DFT results

Task: estimate the a learned potential, on a structure that the potential relaxed and DFT didn't result for hexagonal CsZr2NbN4 (P63/mmc).
Answer: V_MLIP (MLIP-relaxed geometry, not DFT-relaxed) 13.87 Å³ per atom, formation energy from a machine-learning potential on its own relaxed structure without DFT relaxation -1.281 eV/atom and ML-potential decomposition energy (negative if stable, structure relaxed by the potential and not by DFT) 81 meV/atom

Q: What does VASP (PBEsol with hybrid band edges) give for Cu2O containing 10^18.5 Be atoms/cm³, grown at 900 °C and anion richness 1 (0 = anion-poor, 1 = anion-rich)?
A: The log10(compensating charge concentration [cm^-3]) is 19.35.

Q: What does r2SCAN+rVV10 give for Al(CN)3 (Fm-3m)?
A: The volumetric mass density is 1.25 g/cm3, the E_compound − E_competing phases is 466 meV/atom and the cohesive energy is 5.92 eV/atom.

Task: estimate the r2SCAN+rVV10 result for CdAs2H6I2 (C2/m).
Answer: formation energy from the elements -0.13 eV/atom

Q: What does DFT (r2SCAN) give for tetragonal BeZrTe (I4/mmm)?
A: The formation energy from the elements is -0.16 eV/atom.

Task: estimate the DFT (r2SCAN) result for cubic RbCaF3 (Pm-3m).
Answer: magnetization M 0.00 μB/atom

Task: estimate the a learned potential, on slabs that it relaxed and DFT didn't result for cubic ReTeS (F-43m).
Answer: average surface energy of the equilibrium crystal shape from slabs relaxed with a machine-learned potential rather than DFT 0.93 J m⁻², percentage area of the dominant form in the equilibrium habit, from slabs optimised with a machine-learned interatomic potential and not DFT 60 %, flatness of the Wulff construction from slabs optimized with a machine-learned interatomic potential and not with DFT 1, equilibrium morphology elongation (slabs optimised with an ML potential, not with DFT) 1 and Wulff particle sphericity Ψ (surface slabs relaxed by a machine-learning force field, not DFT) 0.91

Task: estimate the r2SCAN+rVV10 result for RhBO3 (R-3c).
Answer: volumetric mass density 6.01 g/cm3, E_compound − E_competing phases -40 meV/atom and cohesive energy 5.94 eV/atom

Q: What does DFT (r2SCAN) give for a (221)-oriented surface of CsCl-type LuIr?
A: The surface energy is 2.01 J m⁻².

Q: What does DFT (r2SCAN) give for tetragonal ScNbO4 (I-4)?
A: The ε_s is 53.6.

Q: What does DFT (PBE) give for cubic IrBe (Pm-3m)?
A: The volumetric mass density is 15.23 g/cm3, the E_compound − E_competing phases is -254 meV/atom, the cohesive energy is 6.09 eV/atom and the DOS(E_F) is 0.60 per eV per atom.

Task: estimate the r2SCAN+rVV10 result for rhombohedral Pb2HfGeO6 (R3).
Answer: average volume per atom 15.7 Å³ per atom

Task: estimate the DFT code (r2SCAN) result for TiN on 2.75 nm HfO2 and 0.4 nm SiO2, cap plane with 1 Sc and 1 Y, oxygen plane with 3 vacant, contact plane with 4 vacant.
Answer: transistor threshold voltage V_TH 0.540 V, common logarithm of the gate leakage current per unit area -7.93 A/cm², Q_ch/q 2.45 10¹²/cm² and effective work function 4.74 eV

Task: estimate the DFT (r2SCAN) result for tetragonal RbLiZnO2 (I-4m2).
Answer: magnetization M 0.00 μB/atom

Q: What does DFT (r2SCAN) give for cubic Ba2PdSb (Fm-3m)?
A: The formation energy from the elements is -0.81 eV/atom.

Q: What does r2SCAN+rVV10 give for monoclinic Tl2C2O5 (C2/c)?
A: The average volume per atom is 14.9 Å³ per atom.

Task: estimate the r2SCAN+rVV10 result for chalcopyrite CuGaSe2 (I-42d).
Answer: average volume per atom 21.5 Å³ per atom
Experimentally, it has a volume of 21.76 Å³/atom (293 K, diffraction).

Task: estimate the DFT (PBE) result for AlB2-type YbB2.
Answer: volumetric mass density 9.31 g/cm3, E_compound − E_competing phases 35 meV/atom, cohesive energy 5.12 eV/atom and DOS(E_F) 1.14 per eV per atom
Measurements on it find a density of 9.47 g/cm³ (hexagonal, theoretical (X-ray) density).

Q: What does RPBE give for a (0001)-oriented surface of rhombohedral Pt6In4B (R-3m)?
A: The C adsorption energy (RPBE) is 4.03 eV, the energy of adsorption of CH3 (GGA-RPBE) is 0.80 eV and the difference in adsorption energy (C minus CH3) calculated with the RPBE functional is 3.23 eV.

Q: What does DFT (r2SCAN) give for ZrO2: monoclinic ZrO2 with 1 H added, in charge state +1, structure 94f585?
A: The energy relative to the starting structure is -0.79 eV.

Task: estimate the VASP (PBE) result for a WZ-BP layer (thickness d = 20 µm, doping N = 4 × 10¹⁵ cm⁻³).
Answer: reverse breakdown voltage 505 V and hole ionization threshold 3.14 eV

Q: What does HSE06 with charge correction, and PBE+U band edges corrected to HSE06 give for the Mg–As complex in Ga32In4N36?
A: The trap level above the valence band edge is 1.162 eV.

Task: estimate the r2SCAN+rVV10 result for ScInTe2 (P-3m1).
Answer: magnetization M 0.00 μB/atom

Task: estimate the r2SCAN+rVV10 result for a (100)-oriented surface of B2 TiZn (Pm-3m).
Answer: surface energy 2.42 J m⁻²